We ran PBEsol+D3(BJ) on Au₂CaGe₂ (I4/mmm) and found that its near-Fermi-level density of states (DOS, window half-width ≈ 0.2 eV) is 0.288 states/eV per atom. We ran DFT (PBEsol) on GaNi₂La₂As (P6̄m2) (remark: without LO-TO splitting) and found that its highest optical phonon frequency at Γ is 236 cm^-1. We ran DFT (PBEsol) on GaAg₂BSSe₃ (P1) and found that its lowest ω_opt(Γ) (< 0 if imaginary) is 36.43 cm^-1. When Ga₂Fe₂YC (P4/mmm) is calculated with hybrid DFT (HSE06) (remark: without LO-TO splitting), the highest optical phonon frequency at Γ is 557 cm^-1. We ran DFT (r2SCAN) on zinc-blende AlP (F-43m) (+4.5% shear strain between [110] and [001]) and found that its E(ε) − E(0) is 8.683 meV/atom and its τ is 3.009 GPa. We ran AM05 on ordered Zr₀.₅Ti₀.₅C (Pmmn) and found that its E_form is -0.8 eV per atom. We ran r²SCAN+rVV10 on ThCaRbCsSe₄ (P2/m) and found that its m_e* is 0.65 m_0. We ran DFT-LDA on In2Ga2P3Sb (R3m) and found that its near-Fermi-level density of states (DOS, window half-width ≈ 0.2 eV) is 0.032 states/eV per atom. When Sc₃Se₂S (Immm) is calculated with DFT (r2SCAN), the V/N is 20 Å3/atom. When AgPdBa₂C (P4/mmm) is calculated with DFT (PBEsol), the E_form is 0.0 eV per atom. We ran SCAN+rVV10 on K2Li4LaAcAs4 (C2/m) (remark: doubtful: it includes the strain energy of another functional's geometry) and found that its E_form is -1.0 eV per atom. Measurements on HgYCsSe3 (Cmcm) find a band gap of 2.54 eV (single crystal, (001) face, single-crystal optical absorption). We ran r²SCAN50 on HgYCsSe₃ (Cmcm) and found that its calculated electronic band gap is 4.8 eV.